DFT results

r2SCAN meta-GGA predicts that ordered Si0.5Sn0.375Ge0.125 [P-43m] has a V/N of 26 Å^3/atom. PET-OMAD-S (machine-learned potential) predicts that Zr5Te4 [I4/m] has a V/N of 24 Å^3/atom. Experimentally, it has a volume of 24.74 Å³/atom (293 K, diffraction). PET-OMAD-S+D3(BJ) (machine-learned potential) gives ordered SnS1.5Se0.5 [Pm] a V/N of 22 Å^3/atom. PET-OMat-S (machine-learned potential) gives alpha-quartz BeF2 a V/N of 12 Å^3/atom. Experiment gives it a volume of 11.21 Å³/atom (100 K, diffraction). DFT-LDA predicts that beta-MoSi2 has a V/N of 13 Å^3/atom. Experiment gives MoSi2 (I4/mmm) a volume of 13.42 Å³/atom (diffraction). DFT (PBEsol) gives InGaAlSb3 [Pm] a V/N of 31 Å^3/atom. PBE+D3(BJ) predicts that CdH4MgO4 [C2/m] has a V/N of 9 Å^3/atom. PET-MAD-S 1.6 (machine-learned potential) predicts that AsMg3P4Sb [P-43m] has a V/N of 24 Å^3/atom. DFT (PBEsol) predicts that AlIn2N6Sc3 [Cm] has a V/N of 11 Å^3/atom. GFN1-xTB (tight binding) predicts that Al2Ga5InP6Sb2 [Fmm2] has a V/N of 24 Å^3/atom. DFT (PBEsol) predicts that K5NaO8Sb2 [P2] has a V/N of 16 Å^3/atom. PBE+D3(BJ) gives brucite H2MgO2 a V/N of 8 Å^3/atom. Experimentally, H2MgO2 (P-3m1) has a volume of 8.15 Å³/atom (diffraction). PBE+D3(BJ) gives HfNPPb [R3m] a V/N of 18 Å^3/atom. r2SCAN meta-GGA gives Sc3In5BAl3N12 [P31m] a V/N of 13 Å^3/atom. SevenNet-0 (machine-learned potential) gives ordered Mg0.25Cd0.75S [P21/m] a V/N of 20 Å^3/atom. DFT (PBE) gives CLi2O3 [C2/m] a V/N of 9 Å^3/atom. Experimentally, CLi2O3 (C2/c) has a volume of 9.74 Å³/atom (diffraction). DFT-LDA predicts that AlCsOS [Imma] has a V/N of 23 Å^3/atom. PET-OMat-S (machine-learned potential) gives AgAlCu2Li4 [R-3m] a V/N of 14 Å^3/atom. WC predicts that Al3InP4 [P-43m] has a V/N of 22 Å^3/atom. DFT (PBEsol) predicts that Cl6CsPdRb [F-43m] has a V/N of 28 Å^3/atom. DFT (PBE) predicts that brookite O2Ti [Pbca] has a V/N of 11 Å^3/atom. When it is measured, the volume is 10.72 Å³/atom (diffraction). PET-MAD-S 1.6 (machine-learned potential) gives CdZnPF [P-6m2] a V/N of 18 Å^3/atom. DFT (PBE) gives CSiSnTi [P3m1] a V/N of 18 Å^3/atom. GFN1-xTB (tight binding) gives ZrSi2N4 [Pm] a V/N of 13 Å^3/atom. r2SCAN meta-GGA gives fergusonite O4TaY [C2/c] a V/N of 12 Å^3/atom. When O4TaY (P2/c) is measured, the volume is 12.21 Å³/atom (diffraction). DFT (PBEsol) gives AuO6Ti2Y [Pmn21] a V/N of 12 Å^3/atom. DFT (PBEsol) gives Co2Fe [P-6m2] a V/N of 10 Å^3/atom. r2SCAN+D3(BJ) gives CdS2Sn [R3m] a V/N of 27 Å^3/atom. DFT (PBE) predicts that B2NP [R3m] has a V/N of 9 Å^3/atom. DFT-LDA gives ordered Sn0.375Ge0.625 [P-43m] a V/N of 26 Å^3/atom. DFT (PBEsol) predicts that Li8OS3 [Pm-3m] has a V/N of 13 Å^3/atom. r2SCAN+D3(BJ) gives S6Sb8Se5Te [Pm] a V/N of 27 Å^3/atom.